Computed values

Mn6ScGe6 in P6/mmm, No. 191
functional: PBE
largest spin moment on one atom: 2.110 μB
lab value: ordered moment = 1.94 μB (for Mn, 300 K, neutron powder diffraction)

Cd4CaSrSb4 in P-3m1, No. 164, +1% (0001) biaxial strain, out-of-plane dimension fixed
functional: PBEsol
mean distance to the nearest neighbour: 2.966 Å
shortest distance from Ca to its first shell of neighbours: 3.246 Å
longest distance from Ca to its first shell of neighbours: 3.246 Å

AlGaIn2S6 in P-6m2, No. 187, under 2 GPa pressure
functional: HSE06@PBE
calculated band gap: 1.4 eV

MgCr4S6 in R-3
functional: PBEsol
magnetic moment: 0.0 μB per atom

Zn2MgO3 in I-4m2, No. 119
functional: rigid-ion Morse (force field)
remark: without LO-TO splitting
highest zone-center phonon: 657 cm⁻¹

Ge4Si3C in Cm, No. 8, (001) plane strained biaxially by -3.6%
functional: PET-MAD-S 1.6 (machine-learned potential)
volume: 18 Å³ per atom

Bi4AsO4I in C2/m
functional: PBEsol
remark: without LO-TO splitting
highest zone-center phonon: 458 cm⁻¹

ZrAl2 in Fddd
functional: PET-OMAD-S (machine-learned potential)
formation energy: -0.3 eV per atom
lab value: ZrAl2 (P63/mmc): formation enthalpy = -162 kJ/mol, or -0.5597 eV/atom (Knudsen effusion)